DFT results

K2SnSi3O9·H2O (P2_12_12_1, orthorhombic) was studied in DFT-r2SCAN (remark: or more), where its maximum eigenvalue of the hole effective-mass tensor equals 50 m_0.
Within Boltzmann equation in r²SCAN+U, lithium nickel titanium oxide (Li2Ni3TiO8) (P2_12_12_1, orthorhombic) is found to have a proportion of κ_lat carried by intermode tunnelling at 300 K calculated with r2SCAN+U of 7 % and a mean relative phonon linewidth at 300 K (r2SCAN+U) of 1.5 %.
Mo2Co intermetallic (I4/mcm, tetragonal) was studied in DFT-r2SCAN, where its crystal density equals 9.99 g/cm^3, its energy relative to competing phases equals 126 meV per atom, its cohesion energy equals 5.20 eV per atom and its density of states at the Fermi level equals 0.91 per eV per atom.
Within DFT-r2SCAN, copper scandium nitride (CuSc6N4) (I4/mmm, tetragonal) (remark: the magnetic order is undecided) is found to have a magnetization M of 0.08 μB/atom.
cesium mercury indium selenide (CsHgInSe3) (C2/c, monoclinic) was studied in r²SCAN+rVV10, where its magnetization M equals 0.00 μB/atom.
MgMnGe3O8 (11-20) (P6_3mc, hexagonal) was studied in r²SCAN+U, where its E_vac − E_VBM equals 5.83 eV.
LiCaCuSiS4 (P3_1, trigonal) was studied in DFT-r2SCAN, where its theoretical minimum vertical gap between the valence and conduction bands equals 2.76 eV.
Within DFT-r2SCAN, Bi2SeS2 (R3m, rhombohedral) is found to have an average volume per atom of 28.2 Å3/atom.
titanium mercury boride (Ti5HgB8) (P-6m2, hexagonal) was studied in DFT-PBEsol, where its electrical resistivity due to phonon scattering at 300 K along the least resistive direction equals 7.67 micro-ohm cm, its resistivity anisotropy ρ_max/ρ_min equals 7.26, its electron-phonon resistivity at 77 K in the Ziman approximation equals 1.13 micro-ohm cm, its temperature coefficient of the phonon-limited resistivity at 300 K equals 0.434 % per K, its Drude scattering time τ at 300 K equals 40.4 fs and its Drude plasma frequency ω_p from PBEsol equals 3.35 eV.
HfTe2O6 (P2_1/c, monoclinic) (temperature: 300) was studied in Boltzmann equation in PET-MAD, on a structure that the potential relaxed and DFT didn't, where its average lattice thermal conductivity at 300 K from the Boltzmann transport equation with a machine-learned potential equals 1.45 W m⁻¹ K⁻¹, its maximum directional lattice thermal conductivity κ_lat at T = 300 K (BTE with MLIP force constants) equals 1.65 W m⁻¹ K⁻¹, its min. principal κ_L (300 K, BTE, MLIP) equals 1.31 W m⁻¹ K⁻¹, its MLIP-based Boltzmann-transport lattice thermal conductivity anisotropy (highest/lowest direction) at 300 K equals 1.27, its MLIP-BTE average κ_lat at 300 K with no isotope scattering equals 1.45 W m⁻¹ K⁻¹ and its average phonon linewidth-to-frequency ratio at 300 K from the Boltzmann transport equation with a machine-learned interatomic potential equals 3.80 %.
Re3Ru4Pt intermetallic (P-6m2, hexagonal) was studied in DFT-r2SCAN, where its E_f equals -0.13 eV per atom.
Within DFT-r2SCAN, LiBa3CeMgCd4As7 (R3m) is found to have a shear modulus of elasticity of 31 GPa and a Young's modulus (Y) of 77 GPa.
Within Boltzmann equation in r²SCAN, strontium calcium cobalt nitride (SrCa2Co3N3) (Pmmm, orthorhombic) is found to have an off-diagonal share of the lattice thermal conductivity at 300 K from r2SCAN Boltzmann transport of 1.31 % and a mean relative phonon linewidth at 300 K (r2SCAN) of 1.0 %.
LiCuFeSnS4 (I-4, tetragonal) was studied in r²SCAN+U, where its crystal density equals 3.74 g/cm^3.
Within DFT-r2SCAN, MgNi2Pb intermetallic (Fm-3m, cubic) is found to have a magnetization M of 0.00 μB/atom.
Within r²SCAN+rVV10, strontium zinc antimonide (SrZn2Sb2) (I4/mmm, tetragonal) is found to have an average volume per atom of 25.9 Å3/atom. Experiment gives SrZn2Sb2 (P-3m1) a volume of 27.06 Å³/atom (diffraction).
Ge3TeSe2 (P3m1, trigonal) (temperature: 600, bands: hse06, carriers: electrons, doping: 19) was studied in AMSET without the carriers' screening of phonons (r²SCAN's bands fitted to HSE06's, with spin-orbit coupling), where its AMSET electron drift mobility at T = 600 K equals 152 cm²/(V s), its AMSET-calculated n-type mobility at 600 K along the axis with the second-highest mobility equals 114 cm²/(V s), its POP share of the total electron scattering rate at 600 K (pure crystal) equals 78 %, its intrinsic electron–polar-phonon scattering rate at 600 K equals 40.6 per ps, its electron mobility at n = 10¹⁹ cm⁻³ and 600 K (AMSET) equals 143 cm²/(V s) and its AMSET n-type conductivity at 600 K for n = 10¹⁹ cm⁻³ equals 230 S/cm.
Sc2SiBSe (0001) (P6_3/mmc, hexagonal) was studied in DFT-r2SCAN, where its vacuum work function equals 5.14 eV.
Within DFT-HSE06, ordered Mg0.5Cd0.5SnP2 (I-4, tetragonal) is found to have a theoretical energy band gap of 1.67 eV.
Within r²SCAN, quasi-harmonic to first order, Li4ZnGa2 intermetallic (R-3m, rhombohedral) is found to have a r²SCAN orientation-averaged coefficient of linear thermal expansion at 300 K of 29.8 10⁻⁶/K, a thermodynamic Gruneisen parameter γ_th at T = 300 K from the r2SCAN meta-GGA of 1.43 and a constant-volume thermal pressure coefficient at 300 K from the r2SCAN functional of 3.55 MPa/K.
Within DFT-HSE06, lead rhodium oxide (PbRh2O4) (P2_1/m, monoclinic) is found to have a theoretical minimum vertical gap between the valence and conduction bands of 2.34 eV.
Within DD-RSH-CAM, calcium oxide (CaO2) (Pa-3, cubic) is found to have an offset of the lowest direct gap above the band gap calculated with DD-RSH-CAM of 0.02 eV.
Within a learned potential, on a structure that the potential relaxed and DFT didn't, CoNi3Be5 (P-31m) is found to have a volume after relaxation with a machine-learning interatomic potential instead of DFT of 8.63 Å3/atom, a MLIP formation energy (MLIP-relaxed structure, no DFT relaxation) of -0.394 eV per atom and a ΔE_MLIP vs. competing phases (MLIP-relaxed, not DFT-relaxed) of 15 meV per atom.
Within r²SCAN+rVV10, strontium tin selenide (SrSnSe2) (R-3m, rhombohedral) is found to have a crystal density of 5.20 g/cm^3, an energy relative to competing phases of 75 meV per atom and a cohesion energy of 4.06 eV per atom.
Within Boltzmann equation in the hybrid HSE06, HfO2 (Pbcn) (temperature: 300, grain: 20) is found to have a direction-averaged lattice thermal conductivity κ_lat at 300 K from the HSE06 phonon BTE of 14.36 W m⁻¹ K⁻¹, a min. principal κ_L (300 K, BTE, HSE06) of 10.75 W m⁻¹ K⁻¹, a HSE06 Boltzmann-transport lattice thermal conductivity anisotropy (highest/lowest direction) at 300 K of 1.52, an average fractional linewidth Γ/ω at T = 300 K from the HSE06 phonon BTE of 1.30 %, a relative weight of the Wigner coherence term in κ_lat at 300 K (BTE with the HSE06 hybrid functional) of 2.00 % and an average lattice thermal conductivity at 300 K for a grain size of 20 nm (HSE06) of 5.4 W m⁻¹ K⁻¹. In the lab, HfO2 (phase not stated) shows a thermal conductivity of 1.7 W/(m K).
Within PBE0, ZrSiO4 (I41/amd) is found to have a theoretical energy band gap of 7.27 eV. As measured, it has a band gap of 7.1 eV (estimate from synchrotron-excited luminescence spectra).
CuAu3Ga3AlTe8 (P-4) was studied in derived from AMSET without the carriers' screening of phonons (r²SCAN's bands fitted to HSE06's, with spin-orbit coupling), and from the phonons' Boltzmann equation (r²SCAN+rVV10), where its ZT_max (p-type, T = 600 K, κ_ph scaled from 300 K) equals 2.52.
WSi12P6 (R-3) was studied in DFT-r2SCAN, where its E_f equals 0.13 eV per atom.
The (111) surface of NiS (Fm-3m) (no spin) was studied in DFT-r2SCAN, where its vacuum work function equals 5.05 eV.
Y3Ta3OsIr4PtSb6 (Pmm2, orthorhombic) was studied in Meep, on r²SCAN with the gap of HSE06, where its WGP ER (λ = 365 nm) equals 49.4 dB and its wire grid polarizer transmission (365 nm) equals 60 %.
Within Boltzmann transport at a constant relaxation time (r²SCAN's bands fitted to HSE06's, with spin-orbit coupling), CoGeTe (Pbca, orthorhombic) (temperature: 600, bands: hse06, doping: 21) is found to have a Seebeck coefficient at 600 K and an electron concentration of 10²¹ cm⁻³ in the constant relaxation time approximation of -107 μV/K, an electron conductivity effective mass at n = 10²¹ cm⁻³ and 600 K of 1.11 m_0, a N_v*K* (n-type, n = 10²¹ cm⁻³, T = 600 K) of 2.3, a peak thermoelectric power factor (PF) for electrons at 600 K with a constant relaxation time of 10 fs of 29.0 μW/(cm K²), an n-type PF_max (best axis, 600 K, τ = 10 fs) of 64.1 μW/(cm K²) and a ratio of the maximum n-type power factor along the best axis to the worst-axis power factor at the same carrier concentration and 600 K of 2.6.
Al2SeO6 (P-31m) (temperature: 300, mass of: Al, mass: 13.5) was studied in Boltzmann equation in r²SCAN, with Al's mass set to 13.5, where its relative coherence contribution to the lattice thermal conductivity at 300 K (BTE, r2SCAN, one element's mass changed) equals 1.31 %, its Γ_4ph/Γ_total of heat-carrying phonons at 300 K (r2SCAN, BTE, mass of one element changed) equals 2.1 %, its phonon mean free path at 50% cumulative lattice thermal conductivity at 300 K (BTE, r2SCAN, one element's mass changed) equals 46.6 nm, its κ_L along a at 300 K (BTE, r2SCAN, one element's mass modified) equals 32.93 W m⁻¹ K⁻¹, its b-direction κ_ph at 300 K from the Peierls–Boltzmann equation at the r²SCAN level, with one element assigned a different atomic mass equals 32.93 W m⁻¹ K⁻¹ and its r²SCAN Boltzmann transport lattice thermal conductivity κ_lat along c at 300 K with an artificial mass for one element equals 48.46 W m⁻¹ K⁻¹.